Calculated properties

Formula, Symmetry, Case, Theory, Remark, Result, measured
NbP₂S₆, P1, -, r2SCAN+rVV10, -, "u_rms(Nb) along a at 298 K 0.095 Å; Nb rms displacement from equilibrium along b, ⟨u_b²⟩^(1/2), at 298 K 0.088 Å; √⟨u_c²⟩ of Nb at 298 K 0.111 Å; u_rms(P) along a at 298 K 0.091 Å; P rms displacement from equilibrium along b, ⟨u_b²⟩^(1/2), at 298 K 0.093 Å; √⟨u_c²⟩ of P at 298 K 0.099 Å", -
FrCuMnF6, P-1, -, r2SCAN+U, -, total magnetic moment per atom 0.4 μB/atom, -
R3̄m potassium bismuth sulfide (101̄4)/I4̄2d silica(100) heterojunction, -, -, r2SCAN+rVV10 with HSE06 band edges, this method missed its lab check, conduction band offset E_c(KBiS₂) − E_c(SiO₂) -2.48 eV, -
InMgSr₄, P4/mmm, -, r²SCAN, -, V_zz(Mg) 0.10 ×10²¹ V/m²; absolute value of the nuclear quadrupole coupling constant of magnesium 0.460 MHz; frequency of the uppermost Mg NQR line 0.138 MHz; V_zz(In) -6.36 ×10²¹ V/m²; absolute value of the nuclear quadrupole coupling constant of indium 119 MHz; frequency of the uppermost In NQR line 19.8 MHz, -
C2/m CuAl(112̄) deposited on P2₁/c Ba₃P₁₄(011), -, -, r2SCAN+rVV10, -, interface dipole Δ 0.67 eV, -
amorphous Al0.7Ge0.3O1.65 on GaN, -, -, r²SCAN, a learned potential made the glass, mass density of the insulator 3.229 g/cm^3; relative permittivity of the insulating film at optical frequencies 2.636, -
parakeldyshite (ZrNa₂Si₂O₇), -, conduction-band electrons, HSE06 with spin–orbit coupling, -, thermopower at 300 K for a doping level of 1e+21 cm⁻³ -4 μV/K, -
CuZnO₃H₃Cl, P2₁/m, temp. 300 K, r2SCAN+rVV10, -, heat-capacity-weighted anharmonic linewidth (% of frequency) 3.0, -
Mg₄B₆O₁₂S, I4̄3m, p-type conduction, HSE06 with spin–orbit coupling, -, peak τ-scaled power factor σS²/τ at 300 K 14 ×10¹⁰ W/(m K² s); peak τ-scaled power factor σS²/τ at 600 K 17 ×10¹⁰ W/(m K² s); peak τ-scaled power factor σS²/τ at 900 K 15 ×10¹⁰ W/(m K² s), -
MgTi2Ir2, P4/mbm, 193Ir Mössbauer spectrum, r²SCAN, -, QS(Ir) 1.20 mm/s; V_zz(Ir) 6.80 ×10²¹ V/m²; Ir quadrupolar asymmetry parameter η_Q 0.95, -
arsenic(III) selenide, P3̄m1, -, r2SCAN with spin–orbit coupling, "The undoped crystal's own electrons and holes change the coefficient by 10 μV/K or more up to 10¹⁸ per cm³ at 600 K and up to 10¹⁹ at 900 K, and the second set's often at heavier doping and lower temperature too. Those values, of which some even have their sign reversed, hang on the gap, and on giving electrons and holes the same relaxation time. r2SCAN usually makes a gap too narrow. HSE06 gives these bands a gap of 0.83 eV", undoped thermopower S at 300 K with relaxation time inversely proportional to the DOS -975 μV/K, -
MgGeF₄, C2, -, r2SCAN+rVV10, -, "u_rms(F) along a at 298 K 0.138 Å; F rms displacement from equilibrium along b, ⟨u_b²⟩^(1/2), at 298 K 0.134 Å; √⟨u_c²⟩ of F at 298 K 0.133 Å", -
B20 AlPt, P2₁3, -, PBE0, -, enthalpy of formation -1.2 eV/atom, "formation enthalpy -199.9 kJ/mol, or -1.036 eV/atom (quoted from the de Boer and Pretorius compilations)"
Be₂Si₂As₃P, C2, -, r²SCAN, -, per-axis rms displacement of Be atoms from equilibrium at 298 K 0.088 Å; per-axis rms displacement of Si atoms from equilibrium at 298 K 0.074 Å; per-axis rms displacement of As atoms from equilibrium at 298 K 0.072 Å; per-axis rms displacement of P atoms from equilibrium at 298 K 0.073 Å, -
Ta2FeCo, Amm2, -, r2SCAN with spin–orbit coupling, -, orbital moment μ_L of Fe for spins parallel to the a axis 0.037 Bohr magnetons; orbital magnetic moment of iron with spins along the b axis 0.028 Bohr magnetons; orbital magnetic moment of cobalt with spins along the b axis 0.040 Bohr magnetons, -
TlCd(NO2)3, R3, -, r²SCAN, -, per-axis rms displacement of Tl atoms from equilibrium at 298 K 0.181 Å; per-axis rms displacement of Cd atoms from equilibrium at 298 K 0.113 Å; per-axis rms displacement of N atoms from equilibrium at 298 K 0.132 Å; per-axis rms displacement of O atoms from equilibrium at 298 K 0.161 Å, -
IrCa₂, I4/mcm, -, r²SCAN, -, V_zz(Ir) -28.3 ×10²¹ V/m²; Ir quadrupolar asymmetry parameter η_Q 0.00, -
molysite (iron(III) chloride), -, -, r2SCAN with spin–orbit coupling, -, Fe orbital magnetic moment (spin quantization axis along c) 0.029 Bohr magnetons; Cl orbital magnetic moment (spin quantization axis along c) 0.005 Bohr magnetons; orbital moment μ_L of Fe for spins parallel to the a axis 0.029 Bohr magnetons; orbital moment μ_L of Cl for spins parallel to the a axis 0.005 Bohr magnetons, -
calcium chloride hydroxide, P6₃mc, Va_H center, r2SCAN with HSE06 band edges, -, (+1/0) level relative to the valence band maximum 1.35 eV; (+1/0) level's depth below the conduction band minimum 5.54 eV; (0/−1) level relative to the valence band maximum 2.79 eV; (0/−1) level's depth below the conduction band minimum 4.10 eV, -
Ga₉Fe₂La, P6/mmm, -, r2SCAN with spin–orbit coupling, -, magnetic anisotropy energy density 0.0041 MJ/m³; magnetic anisotropy ΔE 0.0026 meV per magnetic atom, -
BiLiKF₆, P3̄1c, -, r²SCAN, -, total magnetic moment per atom 0.0 μB/atom, -
LiH₂C₅O₄, P1̄, p-type conduction, HSE06 with spin–orbit coupling, "The holes are so heavy that they may hop rather than move in bands, which the calculation assumes", peak τ-scaled power factor σS²/τ at 300 K 5.7 ×10¹⁰ W/(m K² s); peak τ-scaled power factor σS²/τ at 600 K 5.9 ×10¹⁰ W/(m K² s); peak τ-scaled power factor σS²/τ at 900 K 5.9 ×10¹⁰ W/(m K² s), -
AuAgHf₂, Pmma, -, r²SCAN, -, V_zz(Au) -15.8 ×10²¹ V/m²; Au quadrupolar asymmetry parameter η_Q 0.31; absolute value of the nuclear quadrupole coupling constant of gold 209 MHz; frequency of the uppermost Au NQR line 106 MHz, -
MgPtTaO6, P42nm, -, r²SCAN, -, per-axis rms displacement of Mg atoms from equilibrium at 0 K 0.049 Å; per-axis rms displacement of Pt atoms from equilibrium at 0 K 0.024 Å; per-axis rms displacement of Ta atoms from equilibrium at 0 K 0.030 Å; per-axis rms displacement of O atoms from equilibrium at 0 K 0.054 Å, -